In the lab, Fe1 O1 (Fm-3m) shows an ordered moment of 4.03 μB (for Fe, for the composition Fe₀.₉₉O, at 8 K, by neutron diffraction, on a powder). Calculations on Fe1 O1 in No. 15 with B3LYP yield a largest atomic magnetic moment of 3.38 Bohr magnetons, a μ_0M of 0.00 T and a ferromagnetic stabilization energy relative to the lowest competing magnetic order of -36 meV per magnetic atom.
Calculations on N1 P2 Ti6 in No. 12 with r2SCAN yield a net magnetization of 0.00 μB/atom.
With PBEsol against the same mixture, we obtain for Ir1 La1 Si3 in No. 107 (compare: mixture) a PBEsol energy relative to the mixture of competing phases of -90 meV/atom.
Calculations on As4 Au2 K1 in No. 70 (NSP calculation) with r2SCAN yield an enthalpy of formation of -0.18 eV per atom.
With r2SCAN, we obtain for Cu1 Li1 O2 Rb2 in No. 139 a D_calc of 3.66 g/cc, a formation energy with respect to competing phases of 97 meV/atom and a cohesive energy per atom of 3.34 eV per atom.
Measurements on Cd1 I2 (P-3m1) find a density of 5.67 g/cm³ (α (C6)) and a cohesive energy of 126 kcal/mol (Cd1 I2 type). With PBE, we obtain for Cd1 I2 in No. 164 a D_calc of 4.80 g/cc and a cohesive energy per atom of 1.72 eV per atom.
With r2SCAN, we obtain for Ba1 O6 Sr1 Zr2 in No. 44 a net magnetization of 0.00 μB/atom.
With r2SCAN, we obtain for In1 Ni2 Th2 in No. 127 a modulus of rigidity of 37 GPa and a modulus of elasticity in tension of 98 GPa.
With PBE, we obtain for B1 N1 Nb1 Ta1 in No. 63 an enthalpy of formation of -0.94 eV per atom.
With r2SCAN, we obtain for Lu2 Ru3 Zn3 in No. 166 an enthalpy of formation of -0.20 eV per atom.
When La1 O3 Ti1 (orthorhombic distorted perovskite, Pnma) is measured, the ordered moment is 0.45 μB (for Ti). When La1 O3 Ti1 (phase not stated) is measured, the saturation moment per atom is 0.0014 μB (4.2 K, weak ferromagnet). With r2SCAN, we obtain for La1 O3 Ti1 in No. 74 a largest atomic magnetic moment of 0.62 Bohr magnetons, a μ_0M of 0.19 T, an absolute DOS spin polarization at E_F of 97 % and a ferromagnetic stabilization energy relative to the lowest competing magnetic order of 7 meV per magnetic atom.
With HSE06, we obtain for Cu1 Rb2 Sb1 in No. 63 an enthalpy of formation of -0.38 eV per atom.
With PBE, we obtain for Zr2CrPd3 in P-3m1 a calculated energy band gap of 0.00 eV.
Calculations on Ar1 C6 in No. 229 with PBE yield a modulus of rigidity of 364 GPa and a modulus of elasticity in tension of 777 GPa.
Calculations on Li1 Pt1 Sb1 in No. 216 with r2SCAN yield an enthalpy of formation of -0.66 eV per atom.
Calculations on K2COS2·2H2O in No. 5 with r2SCAN yield a net magnetization of 0.00 μB/atom.
With r2SCAN, we obtain for I1 O6 Rb1 Ru1 in No. 74 a formation energy with respect to competing phases of 57 meV/atom.
Calculations on NaI7O18 in P3 with r2SCAN+rVV10 yield an atomic volume of 14.9 Å^3/atom.
With r2SCAN, we obtain for HfTaFe4 in F-43m a net magnetization of 1.24 μB/atom.
Calculations on FrTlSn2Po6 in P1 with HSE06 yield a calculated minimum direct band gap of 0.80 eV.
Calculations on Mn1 Na3 O5 Zn1 in No. 4 with r2SCAN yield an atomic volume of 13.8 Å^3/atom.
With PBE, we obtain for I1 Li3 O1 in No. 194 a calculated energy band gap of 2.12 eV.
With r2SCAN, we obtain for C1 Ca1 N2 Si2 in No. 8 an enthalpy of formation of -1.00 eV per atom.
Calculations on Be2 Ru1 in No. 194 with r2SCAN yield a largest atomic magnetic moment of 0.32 Bohr magnetons, a μ_0M of 0.13 T, an absolute DOS spin polarization at E_F of 18 % and a ferromagnetic stabilization energy relative to the lowest competing magnetic order of 1 meV per magnetic atom.
Calculations on H1 Na1 O1 in No. 57 with r2SCAN+rVV10 yield a modulus of rigidity of 28 GPa and a modulus of elasticity in tension of 69 GPa.
With r2SCAN+U, we obtain for spinel ZnMn2O4 a max. AM spin splitting of 0.29 eV and a mean altermagnetic spin-splitting energy ⟨ΔE⟩ of 0.073 eV.
Calculations on Ca1 Rh1 Te1 in No. 194 with PBE yield a net magnetization of 0.00 μB/atom.
Calculations on Tl2MnO4 in P-3m1 with r2SCAN+rVV10 yield a net magnetization of 0.00 μB/atom.
In experiments on AgReO4 (I41/a), the volume is 14.18 Å³/atom (297 K, diffraction). Calculations on scheelite-type AgReO4 with r2SCAN+rVV10 yield an atomic volume of 13.5 Å^3/atom.
Calculations on Cd1 Cs2 Te4 in No. 122 with r2SCAN+rVV10 yield a D_calc of 4.64 g/cc, a formation energy with respect to competing phases of 61 meV/atom and a cohesive energy per atom of 2.60 eV per atom.
With r2SCAN, we obtain for B2 Os5 W1 in No. 187 a bulk modulus of 385 GPa.
Experimentally, KInS2 (C2/c) has a volume of 27.91 Å³/atom (diffraction). Calculations on TlSe-type KInS2 in No. 140 with r2SCAN+rVV10 yield an atomic volume of 24.8 Å^3/atom.